Within PBEsol+SOC, WNbCSn (P$\bar{3}$m1) is found to have a density of states within about 0.2 eV of the Fermi level of 0.570 states/eV per atom.

LaAuInGa$_{2}$ (Imm2) was studied in PBEsol, where its density of states within about 0.2 eV of the Fermi level equals 0.286 states/eV per atom, its shear modulus (Hill average) equals 35.02 GPa, its Young's modulus (Hill average) equals 92.25 GPa, its Drude plasma energy (mean over directions) equals 3.899 eV, its resistivity times mean free path, ρλ (mean over directions) equals 23.43 10⁻¹⁶ Ω m² and its Poisson's ratio (Hill average) equals 0.317.

W$_{5}$Pt (Cmmm) was studied in PBEsol, where its density of states within about 0.2 eV of the Fermi level equals 0.878 states/eV per atom, its shear modulus (Hill average) equals 85.30 GPa, its Young's modulus (Hill average) equals 234.8 GPa, its Poisson's ratio (Hill average) equals 0.376, its longitudinal speed of sound in a polycrystal equals 4.663 km/s and its transverse speed of sound in a polycrystal equals 2.078 km/s.

NbWSSe$_{3}$ (P3m1) was studied in GFN1-xTB (tight binding), where its density of states within about 0.2 eV of the Fermi level equals 0.789 states/eV per atom, its shear modulus (Hill average) equals 14.50 GPa, its Young's modulus (Hill average) equals 39.81 GPa, its elastic constant C11 equals 112.7 GPa, its elastic constant C12 equals 38.91 GPa and its elastic constant C13 equals 18.80 GPa.

Within LDA, BeCdGe$_{2}$Bi$_{4}$ (I$\bar{4}$) is found to have a density of states within about 0.2 eV of the Fermi level of 0.139 states/eV per atom.

Within HSE06, Ta$_{4}$N$_{3}$ (I4/mmm) (+1.6% uniaxial strain along [001]) is found to have a density of states within about 0.2 eV of the Fermi level of 0.229 states/eV per atom, an energy relative to the unstrained cell of 5.396 meV/atom and a uniaxial stress, positive in tension of 8.985 GPa.

Within HSE06, Pd3AgCu2 (P-3m1) is found to have a density of states within about 0.2 eV of the Fermi level of 0.329 states/eV per atom.

Ta$_{2}$PdSi$_{2}$ (Immm) was studied in HSE06, where its density of states within about 0.2 eV of the Fermi level equals 0.196 states/eV per atom, its shear modulus (Hill average) equals 116.6 GPa, its Young's modulus (Hill average) equals 298.4 GPa, its Poisson's ratio (Hill average) equals 0.280, its longitudinal speed of sound in a polycrystal equals 5.722 km/s and its transverse speed of sound in a polycrystal equals 3.164 km/s.

HfAlSe (P4/nmm) was studied in optPBE-vdW, where its density of states within about 0.2 eV of the Fermi level equals 0.461 states/eV per atom.

VTiSi (I4/mmm) was studied in LDA (VWN), where its density of states within about 0.2 eV of the Fermi level equals 0.871 states/eV per atom.

CaIrSn (P4/nmm) (at 6 GPa) was studied in AM05, where its density of states within about 0.2 eV of the Fermi level equals 0.462 states/eV per atom.

HfTaTi$_{2}$N$_{4}$ (Cmmm) (on the lattice of HfZrTi2N4) was studied in r2SCAN, where its density of states within about 0.2 eV of the Fermi level equals 0.442 states/eV per atom.

MgCd$_{2}$Sn (P4/mmm) was studied in rSCAN, where its density of states within about 0.2 eV of the Fermi level equals 0.356 states/eV per atom.

LuCo$_{3}$B$_{2}$ (P6/mmm) was studied in revTPSS, where its density of states within about 0.2 eV of the Fermi level equals 0.544 states/eV per atom.

Within LDA, Cu$_{2}$HgSnSeTe$_{3}$ (Cm) is found to have a density of states within about 0.2 eV of the Fermi level of 0.092 states/eV per atom.

Hf2NbCN2 (I4/mmm) was studied in LDA, where its density of states within about 0.2 eV of the Fermi level equals 0.284 states/eV per atom.

Within GFN1-xTB (tight binding), GeSi$_{6}$C (R3m) (+0.8% uniaxial strain along [1-100]) is found to have a density of states within about 0.2 eV of the Fermi level of 0.096 states/eV per atom, an energy relative to the unstrained cell of 0.319 meV/atom and a uniaxial stress, positive in tension of 0.628 GPa.

Within HISS+SOC, MgHf3N (Pm-3m) is found to have a density of states within about 0.2 eV of the Fermi level of 0.523 states/eV per atom.

Within HSE06, AgIrCu (P4/nmm) is found to have a density of states within about 0.2 eV of the Fermi level of 0.623 states/eV per atom.

BaMg2Zn (R3m) was studied in r2SCAN, where its density of states within about 0.2 eV of the Fermi level equals 0.760 states/eV per atom, its mean Fermi velocity equals 4.000 10⁵ m/s, its Drude plasma energy (mean over directions) equals 3.768 eV, its Drude plasma energy (in the basal plane) equals 4.247 eV, its Drude plasma energy (along c) equals 2.555 eV and its resistivity times mean free path, ρλ (mean over directions) equals 18.88 10⁻¹⁶ Ω m².

Within BEEF-vdW, ZnLaPtAu (R3m) (on the lattice of MgLaPtAu) is found to have a density of states within about 0.2 eV of the Fermi level of 0.466 states/eV per atom and a mean Fermi velocity of 5.883 10⁵ m/s.

Within HSE06, Cs2NaZnF6 (Fm-3m) (remark: doubtful: the average over energy may be far from the value at the Fermi level itself, and can even change the other way) is found to have a density of states within about 0.2 eV of the Fermi level of 0.850 states/eV per atom.

Ta$_{5}$Fe (P4/mmm) (+1.2% biaxial strain in the (100) plane) was studied in r2SCAN+rVV10, where its density of states within about 0.2 eV of the Fermi level equals 0.849 states/eV per atom, its spin polarisation near the Fermi level equals 5.76 %, its largest spin moment on one atom equals 1.702 μB, its energy relative to the unstrained cell equals 4.153 meV/atom and its mean in-plane stress, positive in tension equals 3.195 GPa.

Within PBEsol, La$_{2}$InGa$_{3}$Al$_{4}$ (Amm2) (+1.6% uniaxial strain along [001], other dimensions held) is found to have a density of states within about 0.2 eV of the Fermi level of 0.500 states/eV per atom, an energy relative to the unstrained cell of 1.787 meV/atom and a uniaxial stress, positive in tension of 1.551 GPa.

Within PBEsol, RhPt$_{3}$Zn$_{4}$ (P4/mmm) (+3% shear strain between [100] and [001]) is found to have a density of states within about 0.2 eV of the Fermi level of 0.213 states/eV per atom, an energy relative to the unstrained cell of 4.281 meV/atom and a shear stress of 3.313 GPa.

TiIr$_{4}$Al$_{5}$ (P4/mmm) was studied in r2SCAN+rVV10, where its density of states within about 0.2 eV of the Fermi level equals 0.279 states/eV per atom.

Cd$_{4}$LaY (F$\bar{4}$3m) (on the lattice of Mg4LaY) was studied in r2SCAN+SOC, where its density of states within about 0.2 eV of the Fermi level equals 0.787 states/eV per atom.

Within r2SCAN, hexagonal molybdenum phosphide (-1.5% biaxial strain in the (11-20) plane) is found to have a density of states within about 0.2 eV of the Fermi level of 0.381 states/eV per atom, a mean Fermi velocity of 6.287 10⁵ m/s, an energy relative to the unstrained cell of 9.879 meV/atom and a mean in-plane stress, positive in tension of -7.445 GPa.

Pb$_{2}$Si$_{3}$C$_{3}$ (Pm) was studied in HSE06, where its density of states within about 0.2 eV of the Fermi level equals 0.243 states/eV per atom.

bcc tantalum was studied in PBEsol, where its density of states within about 0.2 eV of the Fermi level equals 1.330 states/eV per atom, its mean Fermi velocity equals 6.058 10⁵ m/s, its Drude plasma energy (mean over directions) equals 9.091 eV and its resistivity times mean free path, ρλ (mean over directions) equals 4.135 10⁻¹⁶ Ω m². When it is measured, the plasma energy is 7.2 eV (295 K, Drude fit).

CuS (copper monosulfide) (F$\bar{4}$3m) was studied in PBEsol, where its density of states within about 0.2 eV of the Fermi level equals 0.785 states/eV per atom and its mean Fermi velocity equals 5.125 10⁵ m/s.

Within r2SCAN+SOC, Nb$_{3}$Ru$_{4}$Cu (I4/mmm) is found to have a density of states within about 0.2 eV of the Fermi level of 0.307 states/eV per atom.